Calculated properties

formula & symmetry & theory & remark & formation energy [eV atom⁻¹] & measured \\
\hline
WGeSi & I4mm & DFT (r2SCAN) & doubtful: it includes the strain energy of another functional's geometry & -0.07 & - \\
B2 ruthenium monoaluminide & Pm-3m & PW91 & doubtful: it includes the strain energy of another functional's geometry & -0.64 & formation enthalpy -124.1 kJ/mol (powder, direct synthesis calorimetry) \\
CoI2 & P-3m1 & DFT (LDA) & doubtful: it includes the strain energy of another functional's geometry & -0.35 & formation enthalpy -88.7 kJ/mol (298 K) \\
SnSi$_3$ & P-3m1 & DFT (LDA) & doubtful: it includes the strain energy of another functional's geometry & 0.15 & - \\
Mg2Zn6S6SeTe & Cm & DFT-PBEsol & - & -0.82 & - \\
HfZrSe$_2$Te$_2$ & Pm & PBE+D3(BJ) & - & -1.09 & - \\
AlCu & P-6m2 & DFT-PBEsol & - & -0.13 & AlCu (η2, C2/m): formation enthalpy -39.9 kJ/mol \\
HfMn$_3$Fe$_3$Si$_4$Ge$_2$ & P1 & DFT (r2SCAN) & not the ground state; doubtful: it includes the strain energy of another functional's geometry & -0.33 & - \\